At the hybrid DFT (HSE06) level, a substitutional sulfur impurity at the fluorine site (S<sub>F</sub>) in RaMoF<sub>6</sub> (R-3m) (1 in 18) (remark: doubtful: the cell isn't fully relaxed) shows a calculated largest energy gap near the Fermi level of 2.152 eV, a calculated highest occupied to lowest unoccupied eigenvalue gap of 2.152 eV, a total magnetic moment per cell of 5 μ_B and a maximum site-projected spin moment of 1.256 μ_B. At the DSH+SOC level, Tl substituting for In in Hg2InAlCl4 (Cm) (1 in 4) shows a calculated largest energy gap near the Fermi level of 1.774 eV and a calculated highest occupied to lowest unoccupied eigenvalue gap of 1.774 eV. At the DFT (LDA) level, a neutral lithium vacancy defect (Vac<sub>Li</sub>) in KLi<sub>6</sub>BiO<sub>6</sub> (R-3m) (28-atom cell) shows a calculated largest energy gap near the Fermi level of 2.816 eV and a calculated highest occupied to lowest unoccupied eigenvalue gap of 0.000 eV. At the hybrid DFT (HSE06) level, dicalcium stannate (Ca<sub>2</sub>SnO<sub>4</sub>) (Imma) shows a calculated largest energy gap near the Fermi level of 3.741 eV and a calculated highest occupied to lowest unoccupied eigenvalue gap of 3.741 eV. In the lab, Ca2SnO4 (Pbam) shows a band gap of 5.05 eV. At the r2SCANh level, Co substituting for C in Ag2CO3 (P21/m) (1 in 6) shows a calculated largest energy gap near the Fermi level of 1.023 eV and a maximum site-projected spin moment of 2.928 μ_B. When undoped Ag2CO3 (monoclinic, P21/m) is measured, the band gap is 2.5 eV. According to hybrid DFT (HSE06), a neutral arsenic vacancy defect (Vac<sub>As</sub>) (site 2 of 7) in ordered In<sub>0.375</sub>Al<sub>0.625</sub>P<sub>0.125</sub>As<sub>0.875</sub> (Pm) (32-atom cell) has a calculated largest energy gap near the Fermi level of 0.716 eV and a calculated highest occupied to lowest unoccupied eigenvalue gap of 0.000 eV. At the hybrid DFT (HSE06) level, a substitutional selenium impurity at the gallium site (Se<sub>Ga</sub>) in indium gallium zinc oxide (InGaZnO<sub>4</sub>) (R3m) (1 in 4) shows a calculated largest energy gap near the Fermi level of 1.703 eV, a calculated highest occupied to lowest unoccupied eigenvalue gap of 1.703 eV, a total magnetic moment per cell of 1 μ_B and a maximum site-projected spin moment of 0.454 μ_B. When undoped InGaZnO4 (R-3m) is measured, the band gap is 3.27 eV (powder, optical gap). At the hybrid DFT (HSE06) level, a substitutional tellurium impurity at the iridium site (Te<sub>Ir</sub>) in Sr<sub>4</sub>IrO<sub>6</sub> (R-3c) (1 in 4) shows a calculated largest energy gap near the Fermi level of 1.871 eV, a calculated highest occupied to lowest unoccupied eigenvalue gap of 0.727 eV, a total magnetic moment per cell of 1 μ_B and a maximum site-projected spin moment of 0.682 μ_B. According to hybrid DFT (HSE06), a substitutional phosphorus impurity at the selenium site (P<sub>Se</sub>) (next to 4 Cd) in ordered Cd<sub>0.875</sub>Hg<sub>0.125</sub>S<sub>0.75</sub>Se<sub>0.25</sub> (P3m1) (1 in 6) (remark: doubtful: the run may have ended in a false, metastable or unconverged electronic or spin state) has a calculated largest energy gap near the Fermi level of 1.088 eV, a calculated highest occupied to lowest unoccupied eigenvalue gap of 0.000 eV, a total magnetic moment per cell of 0.000 μ_B and a maximum site-projected spin moment of 0.034 μ_B. According to DD-r2SCANH, a neutral cadmium interstitial (Cd<sub>i</sub>) in ordered Cd<sub>0.25</sub>Zn<sub>0.75</sub>S<sub>0.5</sub>Se<sub>0.5</sub> (P-4m2) (32-atom cell) (remark: doubtful) has a calculated largest energy gap near the Fermi level of 1.423 eV. According to hybrid DFT (HSE06), a substitutional tellurium impurity at the calcium site (Te<sub>Ca</sub>) in calcium monoaluminate (CaAl<sub>2</sub>O<sub>4</sub>) (P2<sub>1</sub>/m) (1 in 4) has a calculated largest energy gap near the Fermi level of 3.443 eV and a calculated highest occupied to lowest unoccupied eigenvalue gap of 3.443 eV. At the DFT (r2SCAN) level, a substitutional aluminum impurity at the vanadium site (Al<sub>V</sub>) in TiVO<sub>4</sub> (Pca2<sub>1</sub>) (1 in 8) (remark: doubtful: the cell isn't fully relaxed) shows a calculated largest energy gap near the Fermi level of 1.368 eV and a calculated highest occupied to lowest unoccupied eigenvalue gap of 0.376 eV. According to hybrid DFT (HSE06), a neutral palladium vacancy defect (Vac<sub>Pd</sub>) in PdSnSe<sub>3</sub> (C2/m) (30-atom cell) (remark: doubtful) has a calculated largest energy gap near the Fermi level of 0.624 eV. At the DD-PBE0 level, Bi substituting for S (next to 1 Ag, 2 Y and 1 Zr) in YAgZrS4 (Imma) (1 in 16) shows a calculated largest energy gap near the Fermi level of 0.413 eV and a calculated highest occupied to lowest unoccupied eigenvalue gap of 0.000 eV. According to DD-r2SCANH, a neutral silver interstitial (Ag<sub>i</sub>) in potassium tetrafluoroargentate (KAgF<sub>4</sub>) (I4/mcm) (24-atom cell) (remark: doubtful) has a calculated largest energy gap near the Fermi level of 2.573 eV. According to SCAN0, MnP4 (Cc) has a calculated largest energy gap near the Fermi level of 2.751 eV and a calculated highest occupied to lowest unoccupied eigenvalue gap of 2.751 eV. When MnP4 (monoclinic 8-layer (8L), C2/c) is measured, the band gap is 0.28 eV (single crystal, thermal gap, twice the resistivity activation energy, resistivity vs temperature). At the vdW-DF-cx level, Fe substituting for Ge in alpha-quartz GeO2 (P3121) (1 in 9) shows a calculated largest energy gap near the Fermi level of 0.715 eV and a calculated highest occupied to lowest unoccupied eigenvalue gap of 0.715 eV. Experiment gives undoped GeO2 (hexagonal, quartz type, P3121) a band gap of 6.6 eV. At the hybrid DFT (HSE06) level, HAlSO5 (C2/c) shows a calculated largest energy gap near the Fermi level of 8.132 eV and a calculated highest occupied to lowest unoccupied eigenvalue gap of 8.132 eV. At the M11 level, Nb substituting for Ta in K3TaSeTe3 (R3m) (1 in 4) shows a calculated largest energy gap near the Fermi level of 6.378 eV and a calculated highest occupied to lowest unoccupied eigenvalue gap of 6.378 eV. At the HSE06+D3(BJ) level, a neutral selenium vacancy defect (Vac<sub>Se</sub>) (site 3 of 7) in ordered TiSnS<sub>0.5</sub>Se<sub>3.5</sub> (P3m1) (36-atom cell) shows a calculated largest energy gap near the Fermi level of 0.598 eV and a calculated highest occupied to lowest unoccupied eigenvalue gap of 0.598 eV. At the hybrid DFT (HSE06) level, Na2NiPbO4 (P2/m) shows a calculated largest energy gap near the Fermi level of 2.069 eV, a calculated highest occupied to lowest unoccupied eigenvalue gap of 2.069 eV and a maximum site-projected spin moment of 1.744 μ_B. According to hybrid DFT (HSE06), a substitutional germanium impurity at the gallium site (Ge<sub>Ga</sub>) (next to 4 Sb) in ordered In<sub>0.25</sub>Ga<sub>0.75</sub>P<sub>0.5</sub>Sb<sub>0.5</sub> (P-4m2) (1 in 12) has a calculated largest energy gap near the Fermi level of 0.496 eV and a calculated highest occupied to lowest unoccupied eigenvalue gap of 0.000 eV. At the hybrid DFT (HSE06) level, Ga<sub>9</sub>Al<sub>6</sub>P<sub>3</sub>As<sub>11</sub>Te (P1) shows a calculated largest energy gap near the Fermi level of 1.866 eV and a calculated highest occupied to lowest unoccupied eigenvalue gap of 0.000 eV. According to hybrid DFT (HSE06), Cl substituting for Te in Ba2SeTe (R-3m) (1 in 7) has a calculated largest energy gap near the Fermi level of 2.461 eV and a calculated highest occupied to lowest unoccupied eigenvalue gap of 0.000 eV.